Computed values

Q: What does rev-vdW-DF2 give for B1 zinc oxide?
A: The mean atomic volume is 10.0 Å^3/atom.
When ZnO (P63mc) is measured, the volume is 11.90 Å³/atom (293 K, diffraction).

Q: What does r2SCAN give for Sc₂SiS (R3̄m)?
A: The mean atomic volume is 19.3 Å^3/atom.

Q: What does r2SCAN give for AgIr₃V₂ (P4/mmm)?
A: The mean atomic volume is 14.5 Å^3/atom.

Q: What does rVV10 give for tetragonal urea (CH₄N₂O)?
A: The mean atomic volume is 8.9 Å^3/atom.
When it is measured, the volume is 9.11 Å³/atom (293 K, diffraction).